DFT results

r²SCAN run on Ba6Pd5 (R-3), (0001) surface (remark: perhaps lowered by a distortion) finished: E_surf = 0.30 J/m²
r²SCAN run on HfZrTiSi4SbSe (Cmcm) finished: net magnetic moment μ = 0.00 μB/atom
r²SCAN run on α-quartz silica (P3221) finished: G = 44 GPa, E-modulus = 96 GPa; vs measured: shear modulus 44.3 GPa (295 K, Voigt-Reuss-Hill average of measured elastic constants), Young's modulus 76 GPa (quartz, single crystal, whisker, tensile along whisker axis)
band alignment (HSE06, as a correction to r2SCAN+rVV10) run on Zn4S3Cl2 (I-4m2), (001) surface, against: ZnS finished: HSE06 electron injection barrier from cubic ZnS = -0.45 eV, HSE06 VBO for holes coming from cubic ZnS = 0.90 eV, HSE06 barrier height min(Φe, Φh) from ZnS (cubic) = -0.45 eV
HSE06 run on BiB3S6 (P63/m) finished: calculated smallest direct band-gap energy Eg,dir = 2.88 eV, calculated electronic band gap Eg with SOC included = 2.05 eV
HSE06 run on AlTiO3F (P42/m) finished: calculated bandgap = 3.93 eV
r²SCAN run on OsGaAl (Fdd2) finished: E_form = -0.43 eV per atom
r²SCAN run on ordered Hf0.5Ti0.5O2 (P2/c), (010) surface finished: E_surf = 1.36 J/m²
r²SCAN run on half-Heusler HfIrSb (F-43m) finished: V/N = 20.8 A^3/atom
r²SCAN run on LiHf2N3 (Immm), (150) surface finished: E_surf = 1.55 J/m²
r²SCAN run on MnTi7O16 (Pmm2) finished: V/N = 11.2 A^3/atom
the study of doping limits (r2SCAN, against HSE06's band edges) run on Cs13LiMgGe16 (P21/c) finished: lowest Fermi level attainable by p-type doping, referenced to the VBM = 0.83 eV, n-type doping limit below the CBM = 0.66 eV, doping limit (lesser of n-type and p-type) = 0.66 eV
PBEsol run on ThTaC2 (Pnma) finished: V/N = 14.6 A^3/atom
PET-MAD corrected by r2SCAN, by classical dynamics run on tetragonal CaTiO3 (I4/mcm) finished: activation energy of oxygen self-diffusion with 2% vacancies on the oxygen sublattice from molecular dynamics with a DFT-corrected interatomic potential = 0.47 eV, log10 of the O tracer diffusion coefficient (or its upper bound) at 1200 K with 2% O vacancies, from MD with a DFT-corrected potential = -6.39 cm²/s, base-10 logarithm of the partial ionic conductivity of oxygen at 1200 K with 2% of O sites unoccupied (value or upper bound) = -0.74 log₁₀ of S/cm
r²SCAN run on K2ZnSiSe4 (I-42m), (110) surface (remark: may be polar) finished: E_surf = 0.98 J/m²
r²SCAN run on Ba4GeO3 (P21/m) finished: E_form = -2.22 eV per atom
r²SCAN run on Rb3Bi7O9Se3 (P63) finished: V/N = 27.5 A^3/atom
r²SCAN run on Cs2InRhTe2Se2 (R-3m) finished: net magnetic moment μ = 0.00 μB/atom
r²SCAN run on La2Be31Si2 (P-6) finished: V/N = 10.3 A^3/atom
an optimally tuned hybrid (PBE-based, with a spin-orbit correction) run on ScSiTeSe2 (P-1) finished: calculated direct–fundamental bandgap difference (optimally tuned hybrid functional) = 0.23 eV
r2SCAN+D4 run on W4SbAs2Se8 (P-1) finished: calculated bandgap = 0.85 eV
r²SCAN run on HfNb5Ge6Sb5Te (P4mm) finished: G = 79 GPa, E-modulus = 194 GPa
HSE06 run on LaSb3S6 (P21/c) finished: calculated smallest direct band-gap energy Eg,dir = 2.28 eV, calculated electronic band gap Eg with SOC included = 2.22 eV
PBEsol against the same mixture relaxed again run on La5Si4 (P6/mmm), compare: mixture finished: PBEsol energy relative to the mixture of competing phases = -24 meV/atom